DFT results

* Zr₂TiZn (space group P4₂/mmc, no. 131): DFT-PBEsol (remark: without LO-TO splitting) highest Γ-point phonon frequency 265 cm⁻¹
* BeTe (space group P3̄m1, no. 164): GFN1-xTB (tight binding) (remark: doubtful: it relaxed to a cell whose proportions differ from the given one's by over 8%; without LO-TO splitting) highest Γ-point phonon frequency 680 cm⁻¹ [observed: BeTe (F-43m): highest zone-centre phonon = 461 cm⁻¹ (film, Raman scattering)]
* CrGe (space group P2₁3, no. 198): DFT-PBEsol (remark: without LO-TO splitting) highest Γ-point phonon frequency 336 cm⁻¹
* SrCaPt₂Al (space group Imm2, no. 44): PET-MAD-S 1.6 (machine-learned potential) (remark: without LO-TO splitting) highest Γ-point phonon frequency 318 cm⁻¹
* MoB3 (space group R-3m): DFT-r2SCAN (remark: without LO-TO splitting) highest Γ-point phonon frequency 966 cm⁻¹
* LaCu₂BiO₂Se₂ (space group P4mm, no. 99), +1.5% biaxial strain in the (100) plane, other dimensions held: DFT-r2SCAN (remark: without LO-TO splitting) highest Γ-point phonon frequency 420 cm⁻¹
* CsRb₂TlCl₆ (space group R3, no. 146): WC (remark: without LO-TO splitting) highest Γ-point phonon frequency 248 cm⁻¹
* LaZrCo₂Pb₂ (space group P3̄m1, no. 164): DFT-PBEsol (remark: without LO-TO splitting) highest Γ-point phonon frequency 205 cm⁻¹
* bcc SF₆: rVV10 (remark: without LO-TO splitting) highest Γ-point phonon frequency 798 cm⁻¹
* Sn₇Se₂Te₅ (space group C2/m, no. 12), +1.5% shear strain between [100] and [010]: PET-OMAD-S (machine-learned potential) (remark: without LO-TO splitting) highest Γ-point phonon frequency 128 cm⁻¹
* ordered Ba₀.₅Sr₀.₂₅Ca₀.₂₅O (space group P2/m, no. 10), +5.4% shear strain between [100] and [010]: DFT-PBEsol (remark: without LO-TO splitting) highest Γ-point phonon frequency 433 cm⁻¹
* galena (PbS) (space group Fm-3m): r²SCAN+rVV10 (remark: without LO-TO splitting) highest Γ-point phonon frequency 61 cm⁻¹ [observed: highest zone-centre phonon = 65 cm⁻¹ (at 300 K)]